* rhombohedral AuSbSSe [R3m, no. 160], at 4 GPa: WC calculated Eg^dir 1.265 eV
* monoclinic cadmium metastannate [C2/m, no. 12]: HSE06@PBE calculated Eg^dir 2.107 eV; vs lab value: CdSnO3 (Pnma): optical gap = 3.0 eV (at an unstated temperature)
* orthorhombic SnSiO4 [Pmn21, no. 31], +1.5% biaxial strain in the (100) plane: HSE06@PBE calculated Eg^dir 3.645 eV
* CaGeO3 perovskite [Pnma]: PBE calculated Eg^dir 2.711 eV
* orthorhombic GeSi7 [Amm2, no. 38], -0.5% biaxial strain in the (100) plane: PBE0 calculated Eg^dir 1.874 eV
* spinel MgGa2O4 [Fd-3m], -2% biaxial strain in the (001) plane: WC calculated Eg^dir 3.017 eV
* tetragonal YSc2InN4 [I-4m2, no. 119], -1% uniaxial strain along [001]: r2SCAN calculated Eg^dir 1.157 eV
* rhombohedral scandia [R-3, no. 148]: HSE06 calculated Eg^dir 6.008 eV; vs lab value: Sc2O3 (Ia-3): band gap = 6.0 eV (approximate)
* tetragonal bismuth oxyselenide [I4/mmm, no. 139]: HSE06@PBE calculated Eg^dir 2.048 eV
* γ-lithium nitridoborate: HSE06@PBE calculated Eg^dir 4.501 eV
* tetragonal InBa2NbO6 [P4/mmm, no. 123]: LDA (remark: doubtful: the gap is so narrow that the bands may be crossed or inverted) calculated Eg^dir 1.435 eV
* MgZnTe2 [P-4m2]: LDA (VWN) calculated Eg^dir 1.270 eV
* cubic zirconium nitride fluoride [F-43m, no. 216], +1% uniaxial strain along [001], other dimensions held: GW (G0W0@PBE) calculated Eg^dir 4.896 eV
* rhombohedral Al2PSb [R3m, no. 160], -0.5% biaxial strain in the (0001) plane: HSE06 calculated Eg^dir 1.104 eV
* cubic magnesium silicide [Fm-3m, no. 225]: PBE0 calculated Eg^dir 3.258 eV; vs lab value: smallest direct gap = 2.17 eV (roughly, at 77 K, by reflectivity)
* tetragonal magnesium fluoride, -1.2% biaxial strain in the (001) plane: GW (G0W0@PBE) calculated Eg^dir 11.49 eV; vs lab value: unstrained MgF2 (P42/mnm): band gap = 12.4 eV (reflectance)
* Mg2Cd2ZnHgTe6 [C2], +1% biaxial strain in the (100) plane: r2SCAN calculated Eg^dir 1.302 eV
* monoclinic Si5GeN8 [Pm, no. 6], +2.4% uniaxial strain along [010]: PBE calculated Eg^dir 3.986 eV
* W3MoO12 [Pmm2]: PBEsol calculated Eg^dir 0.328 eV
* monoclinic hafnia [P21/c, no. 14], +3% uniaxial strain along [100], other dimensions held: HSE06@PBE calculated Eg^dir 5.790 eV; vs lab value: unstrained HfO2 (monoclinic, P21/c): smallest direct gap = 5.61 eV (powder, 300 K, diffuse reflectance)
* trigonal GaAlN2 [P3m1, no. 156], +4.5% shear strain between [0001] and [1-100]: MS2 calculated Eg^dir 2.613 eV
* zinc-blende silver(I) iodide: HSE06 calculated Eg^dir 2.050 eV; vs lab value: band gap = 2.8 eV (zincblende)
* hexagonal GaBNAs [P-6m2, no. 187]: HSE03 calculated Eg^dir 0.375 eV
* orthorhombic Al2AsSb [C222, no. 21], -1.5% uniaxial strain along [100]: PBEsol calculated Eg^dir 1.039 eV